| Crystal | Space group | System | Theory | Remark | Result | measured |
|---|---|---|---|---|---|---|
| (101)-oriented Bi3Sr4Ba2O2 surface | I4/mmm, #139 | slab thickness = 9.9 Å | TM | - | theoretical E_gap 0.0 eV | - |
| V6NiPt3 | Amm2 | - | SOGGA | - | formation energy per atom -0.4 eV atom⁻¹ | - |
| InZnPtZr | F-43m, #216 | - | r²SCAN | - | density of states within about 0.2 eV of the Fermi energy 0.385 states/eV per atom; average Fermi velocity 5.854 10⁵ m/s | - |
| (11-20)-oriented Zn3BeS2Se2 surface | R3m, #160 | slab thickness = 5.7 Å | HSE06 | - | mean nearest-neighbour (NN) spacing 2.241 angstrom; extent of the slab's atomic coordinates along the surface normal 4.376 angstrom; minimum nearest-neighbour distance 2.005 angstrom | - |
| MnNi5 | P-62m | - | PBEsol | - | net magnetic moment μ 1.0 μ_B/atom | - |
| Co2CrTi | P4/mmm, #123 | neutral cobalt antisite on the chromium site (Co_{Cr}), supercell of 32 atoms | r²SCAN | doubtful | mean radial displacement of the defect's first coordination shell (positive outward) 0.000 angstrom; maximum atomic displacement in the host lattice 0.033 angstrom | - |
| CrMo2Au12 | I4/m | - | PBEsol | - | net magnetic moment μ 0.5 μ_B/atom | - |
| Sn4ZrS10 | - | chlorine incorporated on the sulfur sublattice (Cl_{S}) (site 2 of 5) in a sheet, 1 in every 20 substituted | optB86b-vdW | doubtful | M_tot per cell 0.332 Bohr magnetons; largest single-site spin moment (m_max) 0.039 Bohr magnetons | - |
| GeSiS3 | P21/c, #14 | two-dimensional crystal, 2 monolayers | HSE06 | - | theoretical lowest direct band-gap energy E_dir 3.074 eV | - |
| CdAg2SiS3Se | Cm, #8 | iodine incorporated on the selenium sublattice (I_{Se}), 1 in every 4 substituted | SevenNet-l3i5 (machine-learned potential) | - | substitution energy E_sub 0.3 eV | - |
| AgC4NH3I | P-1, #2 | gallium incorporated on the carbon sublattice (Ga_{C}) (site 3 of 4), 1 in every 16 substituted | r2SCAN+D4 | - | M_tot per cell 1 Bohr magnetons; largest single-site spin moment (m_max) 0.293 Bohr magnetons | - |
| Sb3AsS6 | P21/m, #11 | two-dimensional crystal, 2 monolayers | HSEsol | - | theoretical lowest direct band-gap energy E_dir 1.086 eV | - |
| Nb3Ni5Sb5 | P1 | - | r²SCAN | - | theoretical maximum gap around the Fermi energy 0.542 eV; theoretical energy of the lowest unoccupied state relative to the highest occupied state 0.542 eV | - |
| (010)-oriented ZnCdSeTe surface | Cc, #9 | slab thickness = 17.2 Å | optB88-vdW | - | ionization energy 5.6 eV | - |
| GaAl2N3 | Cc | (010) surface, 14.1 Å film | rev-vdW-DF2 | - | theoretical E_gap 2.5 eV | GaAl2N3 (alloy, P63mc): band gap = 4.87 eV (film, optical transmittance and reflectance) |
| NbSiC2 | Pmn21 | (100) surface, 4.8 Å film | HSE06 | doubtful: it includes the strain energy of another functional's geometry | surface formation energy 1.9 J/m^2 | - |
| Al2WTi3C2 | P3m1, #156 | - | PBEsol | - | density of states within about 0.4 eV of the Fermi energy 0.383 states/eV per atom | - |
| alpha-NiMoO4 | C2/m | Cr substituting for Ni (site 2 of 2), 1 in 4 | PBEsol+SOC | - | M_tot per cell 7.992 Bohr magnetons; largest single-site spin moment (m_max) 2.574 Bohr magnetons; maximum on-site orbital magnetic moment (absolute value) 0.139 Bohr magnetons | - |
| CoFe3NbZr | R3m, #160 | - | PBEsol | not the ground state | density ρ 8.840 g/cm³; mean nearest-neighbour (NN) spacing 2.508 angstrom; a-axis length 4.733 angstrom; c-axis lattice parameter 11.93 angstrom; mean bond length at the Co site for 6-fold coordination 2.412 angstrom; mean bond length at the Fe site for 6-fold coordination 2.382 angstrom | - |
| Ba3O | Cmme | (110) surface, 12.0 Å film | r²SCAN | - | density of states within about 0.2 eV of the Fermi energy 1.097 states/eV per atom | - |
| AgPtF4 | Fmmm, #69 | cobalt incorporated on the platinum sublattice (Co_{Pt}), 1 in every 4 substituted | PBEsol | doubtful | density of states within about 0.4 eV of the Fermi energy 0.851 states/eV per atom; spin polarization near the Fermi level -39.50 %; M_tot per cell 4.83 Bohr magnetons | - |
| HfTiNbSi6 | Imm2 | (110) surface, 9.1 Å film | r2SCAN+SOC | doubtful: it includes the strain energy of another functional's geometry | surface formation energy 1.5 J/m^2 | - |
| ZnSiSb2 | I-42d, #122 | - | r2SCAN+D4 | - | hole conductivity effective mass (directional harmonic mean) 0.130 mₑ | - |
| NiAs-type NbS | P63/mmc | (10-10) surface, 11.3 Å film | r2SCAN+D3(BJ)-ATM | - | work function Φ 4.1 eV | - |
| Al4InN5 | Imm2, #44 | neutral interstitial aluminum (Al_{i}), supercell of 50 atoms | HSE06 | - | theoretical maximum gap around the Fermi energy 2.168 eV; theoretical energy of the lowest unoccupied state relative to the highest occupied state 0.000 eV | Al0.8In0.2N (alloy, P63mc): band gap = 4.44 eV (film, in the basal plane, 300 K, spectroscopic ellipsometry) |
| Si2CN4 | Pc | Cr substituting for Si, 1 in 8 | r2SCANh | - | theoretical maximum gap around the Fermi energy 2.656 eV; theoretical energy of the lowest unoccupied state relative to the highest occupied state 2.656 eV; M_tot per cell 2 Bohr magnetons; largest single-site spin moment (m_max) 1.903 Bohr magnetons | - |
| Ni4ZrHf2As4 | I-42m, #121 | - | optB88-vdW | doubtful: it includes the strain energy of another functional's geometry | formation energy per atom -0.7 eV atom⁻¹ | - |
| CsRbCaCl4 | I4mm | (100) surface, 13.3 Å film | HSE06 | - | theoretical E_gap 5.8 eV | - |
| SnGeTe | P21/m, #11 | - | optB88-vdW | - | theoretical E_gap 0.0 eV | - |
| TaCsP2O8 | C2/m, #12 | nitrogen incorporated on the oxygen sublattice (N_{O}) (site 2 of 3), 1 in every 24 substituted | HISS | - | theoretical maximum gap around the Fermi energy 3.751 eV; theoretical energy of the lowest unoccupied state relative to the highest occupied state 3.751 eV; M_tot per cell 1 Bohr magnetons; largest single-site spin moment (m_max) 0.556 Bohr magnetons | - |
| Pd9TiMg2 | P4/mmm, #123 | tungsten incorporated on the titanium sublattice (W_{Ti}), 1 in every 4 substituted | r2SCAN+SOC | doubtful: it includes the strain energy of another functional's geometry | substitution energy E_sub 2.1 eV | - |
| (110)-oriented Zn2AuTi surface | Fm-3m, #225 | slab thickness = 6.6 Å | PBEsol | - | surface formation energy 1.5 J/m^2 | - |